Computed values

Within LAK, wurtzite InAs [P6<sub>3</sub>mc] (uniaxial strain ε = -1.6% along [0001]) is found to have a computed band-gap energy of 0.36 eV. As measured, InAs (wurtzite, P63mc) has a band gap of 0.44 eV (nanostructure, 300 K, polarized photocurrent spectroscopy).
Within HISS, SnCu<sub>2</sub>BeTe<sub>4</sub> [I-4] (remark: doubtful) is found to have an electron effective mass m* of 0.22 mₑ.